First-principles data

Li2TaNbO6 in R-3 was studied in SCAN (remark: doubtful: it includes the strain energy of another functional's geometry), where its formation enthalpy equals -2.9 eV/atom. lanthanum niobate in P2₁/c was studied in SevenNet-0 (machine-learned potential), where its formation enthalpy equals -3.0 eV/atom. Sc₃InAl₂N₆ (scandium indium aluminum nitride) in Cm was studied in LDA (remark: doubtful: it includes the strain energy of another functional's geometry), where its formation enthalpy equals -1.8 eV/atom. YAlN2 in P-4m2 was studied in GGA-PBE, where its formation enthalpy equals -1.2 eV/atom. nickel monoaluminide in P4/nmm was studied in PET-OMat-S (machine-learned potential), where its formation enthalpy equals -0.4 eV/atom. In experiments on NiAl (Pm-3m), the formation enthalpy is -120 kJ/mol (thermochemical measurement). Within GGA-PBE, Ga₃ScAl₂N₆ (gallium scandium aluminum nitride) in P31m (remark: doubtful: it includes the strain energy of another functional's geometry) is found to have a formation enthalpy of -1.0 eV/atom. Ni₃Sn₃Si (nickel tin silicide) in Cm was studied in r²SCAN, where its formation enthalpy equals -0.2 eV/atom. Ti₄InAlO₂ (titanium indium aluminum oxide) in P-6m2 was studied in MACE-MPA-0 (machine-learned potential), where its formation enthalpy equals -1.4 eV/atom. Within r²SCAN, Pb₃ZrHf₂O₉ (lead zirconium hafnium oxide) in Cm (remark: doubtful: it includes the strain energy of another functional's geometry) is found to have a formation enthalpy of -2.7 eV/atom. Within GGA-PBEsol, RuNiSi₄ (ruthenium nickel silicide) in R-3m is found to have a formation enthalpy of -0.4 eV/atom. Th2Zn17-type Th₂Co₁₇ was studied in GGA-PBEsol, where its formation enthalpy equals -0.1 eV/atom. Within GGA-PBEsol, the K-Co-In compound KCo₂In₉ in P6/mmm is found to have a formation enthalpy of -0.1 eV/atom. Sr₂ZrTiO₆ (strontium zirconium titanium oxide) in P4/mmm was studied in GGA-PBEsol, where its formation enthalpy equals -3.3 eV/atom. Within PET-MAD-S 1.6 (machine-learned potential), ZrTiTaN₃ (zirconium titanium tantalum nitride) in P-3m1 (P-3m1-ordered, unlike-pair fraction 0%) is found to have a formation enthalpy of -1.6 eV/atom. Within revTPSS, rock-salt tin arsenide in Fm-3m is found to have a formation enthalpy of -0.1 eV/atom. Within GGA-PBE, PbZrO3 in Amm2 is found to have a formation enthalpy of -2.5 eV/atom.